First-principles data

| compound | space group | case | method | remark | result | experiment |
|---|---|---|---|---|---|---|
| TaMnIr2 | P4/mmm | - | r²SCAN | - | mean E_vac for a set of vacancies 1.85 eV | - |
| SbSiTe3 | #148 | - | r²SCAN | - | crystal density 5.18 g cm⁻³; ΔE vs. competing phases -22 meV/atom; cohesive energy 2.95 eV/atom | - |
| Ba5Bi2O2 | #123 | - | r²SCAN | - | cell volume per atom 34.5 Å3/atom | - |
| Mn4FeGa | #12 | - | r²SCAN | 53% if the elements aren't told apart | Wulff area fraction of the main facet family 28 % | - |
| HgBeS2 | #122 | - | r²SCAN | - | magnetic moment 0.00 μ_B/atom | - |
| Pt3Bi4Te2 | C2/m | - | r2SCAN+D4 | - | bulk modulus B 49 GPa | - |
| Ni5Ge2 | P63cm | - | r²SCAN | - | mean E_vac for a set of vacancies 0.78 eV | - |
| CrCoPt2(1 1 1) slab | #123 | - | PET-MAD | - | MLIP molecular adsorption energy of CH4 (MLIP-relaxed structures) -0.27 eV | - |
| FeCo4Ni8 | #12 | - | r²SCAN | - | mean E_vac for a set of vacancies 1.64 eV | - |
| Bi2InO6 | #150 | - | r2SCAN+rVV10 | - | formation energy per atom -1.25 eV/atom | - |
| Zn3TeS2 | #9 | - | r²SCAN | - | modulus of rigidity (G) 32 GPa; elastic modulus 82 GPa | - |
| SrMg40Zn7N32 | #44 | - | r2SCANh | - | computed bandgap energy 1.88 eV | - |
| La7Ir5 | #12 | - | r²SCAN | - | bulk modulus B 68 GPa | - |
| Er3Rh2In3 | #189 | neutral indium vacancy, In-rich | r²SCAN | - | E_f 1.85 eV | - |
| Bi2Ge3Te6 | #160 | - | r2SCAN+rVV10 | - | cell volume per atom 30.5 Å3/atom | volume 28.37 Å³/atom (diffraction) |
| NbNiSi | #62 | element: Ni, temperature: 1400, vacancies: 2 | PET-MAD corrected by r2SCAN+rVV10, by classical dynamics | an upper limit | log10 Ni self-diffusivity (or upper limit) in MD simulations with a DFT-corrected force field at T = 1400 K and 2% Ni-site vacancy concentration -8.44 cm²/s | - |